Calculated properties

Formula & Space group & Case & Theory & Remark & Volume [Å^3/atom] & experimental value \\
\hline
wurtzite InSb & P63mc, no. 186 & initialized in the wurtzite phase & r2SCAN+SOC & - & 35.2 & InSb (F-43m): volume = 33.85 Å³/atom (diffraction) \\
PtCu4Al2 & R3m & - & EAM (force field) & - & 13.4 & - \\
hexagonal Hf5CuSn3 & P63/mcm, no. 193 & P = 2 GPa & r2SCAN & - & 20.1 & - \\
FeCoNi & Imm2 & - & MACE-MPA-0 (machine-learned potential) & - & 11.3 & - \\
cubic TbCo4Ni3O12 & Im-3, no. 204 & - & PBE+U & - & 9.6 & - \\
TiHf2NbO8 & Cmm2 & - & MACE-MPA-0 (machine-learned potential) & - & 12.2 & - \\
hexagonal CdS & - & - & rSCAN & - & 25.2 & volume = 25.12 Å³/atom (diffraction) \\
tetragonal MgCo4O5 & I-4, no. 82 & - & PBEsol & - & 10.9 & - \\
ZrGeO4 & Cmmm & - & PBEsol & - & 11.1 & ZrGeO4 (I41/a): volume = 10.41 Å³/atom (diffraction) \\
3C-SiC & F-43m, no. 216 & uniaxial [110] strain of -3% & GFN1-xTB (tight binding) & - & 11.1 & unstrained SiC (F-43m): volume = 10.35 Å³/atom (diffraction) \\
PtGe & P63/mmc & - & LDA & - & 16.6 & PtGe (Pnma): volume = 16.08 Å³/atom (diffraction) \\
monoclinic Hf2Nb2CN3 & Pm, no. 6 & -0.75% biaxial strain parallel to (001) & PBEsol & - & 11.0 & - \\
AgAlO2 & P63/mmc & - & SevenNet-0 (machine-learned potential) & - & 11.4 & volume = 11.09 Å³/atom (diffraction) \\
double perovskite ScPb2SbO6 & - & -1% biaxial strain parallel to (111) & SevenNet-l3i5 (machine-learned potential) & doubtful: the cells may differ in a second way, such as a distortion that only some of them made, so their differences needn't come from the stated change & 13.6 & - \\
rhombohedral IrNiSi4 & R-3m, no. 166 & P = 2.5 GPa & rev-vdW-DF2 & - & 14.3 & - \\
tetragonal ordered Ba0.5Ca0.5WO4 & I-4, no. 82 & - & PET-MAD-S 1.6 (machine-learned potential) & - & 14.9 & - \\
orthorhombic RbO & Immm, no. 71 & - & SevenNet-l3i5 (machine-learned potential) & - & 23.4 & - \\
tetragonal HfCoPtSi2 & I-4m2, no. 119 & - & MACE-MPA-0 (machine-learned potential) & - & 14.6 & - \\
tetragonal Pb2InTaO6 & P4/mmm, no. 123 & - & vdW-DF-cx & - & 13.8 & - \\
Ag2GaAlO4 & P-3m1 & - & PBEsol & - & 11.4 & - \\
rock-salt GeSe & Fm-3m, no. 225 & P = 2 GPa & r2SCAN+rVV10 & - & 21.3 & GeSe (Pnma) at ambient pressure: volume = 22.57 Å³/atom (diffraction) \\
Ga3Al2AsSb4 & Cm & -2% biaxial strain in the (001) plane & MACE-MPA-0+D3(BJ) (machine-learned potential) & - & 26.9 & - \\
monoclinic ordered PtGe0.125Si0.875 & Pm, no. 6 & -1.5% biaxial strain parallel to (010) & PBEsol & - & 14.9 & - \\
zinc-blende BP & F-43m, no. 216 & - & PBE & - & 11.7 & volume = 11.77 Å³/atom (diffraction) \\
hexagonal LaNi4Zn & P-6m2, no. 187 & - & r2SCAN & - & 14.6 & - \\
rhombohedral Ti5SiN8 & R-3m, no. 166 & - & PET-MAD-S 1.6 (machine-learned potential) & - & 10.5 & - \\
orthorhombic tridymite (SiO2) & C2221, no. 20 & uniaxial [010] strain of +1% & LDA & - & 12.9 & unstrained SiO2 (C2221): volume = 15.08 Å³/atom (diffraction) \\
orthorhombic TaNbS5 & Imma, no. 74 & P = 2 GPa & PBE & - & 24.2 & - \\
monoclinic SnGe3HfSiN8 & Pm, no. 6 & - & PET-OMAD-S (machine-learned potential) & - & 13.3 & - \\
trigonal ordered In0.25Ga0.25Al0.5N & P3m1, no. 156 & - & PBEsol & - & 11.9 & - \\
AgIrCo2 & P4/mmm & - & MS2 & - & 13.4 & - \\
alpha-Si3N4 & - & +2% biaxial strain parallel to (0001) & GFN1-xTB (tight binding) & - & 11.7 & unstrained Si3N4 (P31c): volume = 10.49 Å³/atom (diffraction) \\